First-principles data

HSE06 gives hexagonal Gd2O2S (P-3m1, No. 164) a calculated least direct gap of 4.34 eV. Experimentally, it has an optical gap of 4.6 eV (roughly, at an unstated temperature).
HSE06 predicts that trigonal CaPbTeO6 (P312, No. 149) has a calculated least direct gap of 3.59 eV.
HSE06 gives rhombohedral ZnGa4As4S (R3m, No. 160) a calculated least direct gap of 1.50 eV.
HSE06 predicts that rhombohedral Y2Te2Se (R-3m, No. 166) has a calculated least direct gap of 2.02 eV.